DFT results

crystal, space group, case, theory, remark, result, experiment
NbPb2LaO6, "Pmm2, orthorhombic", -, r2SCAN, -, crystallographic density D_x 7.061 g/cc; average nearest-neighbour interatomic distance 2.083 angstrom; lattice parameter along the a axis 3.980 angstrom; lattice constant b 8.000 angstrom; c-axis lattice parameter 5.482 angstrom; mean distance between the lanthanum site and the 6 closest atoms 2.482 angstrom, -
ReW3O12, "P4/mmm, tetragonal", -, PBE, doubtful, D(E) averaged from about 0.4 eV below to about 0.4 eV above E_F 0.119 states/eV per atom, -
SnTiO4, "R-3m, rhombohedral", -, BLYP, doubtful: it includes the strain energy of another functional's geometry, ΔE_f -2.02 eV per atom, -
RuVSi, "F-43m, cubic", -, r²SCAN+rVV10, -, D(E) averaged from about 0.2 eV below to about 0.2 eV above E_F 1.423 states/eV per atom; mean Fermi velocity ⟨v_F⟩ 2.412 10⁵ m/s, -
GaAuSe2, "P3m1, trigonal", P = 3 GPa, PBE, -, D(E) averaged from about 0.2 eV below to about 0.2 eV above E_F 0.297 states/eV per atom, -
fcc copper, -, -, GFN1-xTB (tight binding), -, atomic volume 14.0 Å³/atom, volume = 11.58 Å³/atom (diffraction)
cubic cesium antimonide, -, -, PET-OMAD-S (machine-learned potential), -, lowest q = 0 optical phonon frequency ν_opt (minus sign if imaginary) 10.34 cm⁻¹, -
ordered Ta1.5Nb0.5O5, "Pm, monoclinic", -, HSE06@PBE, -, calculated bandgap 4.01 eV, -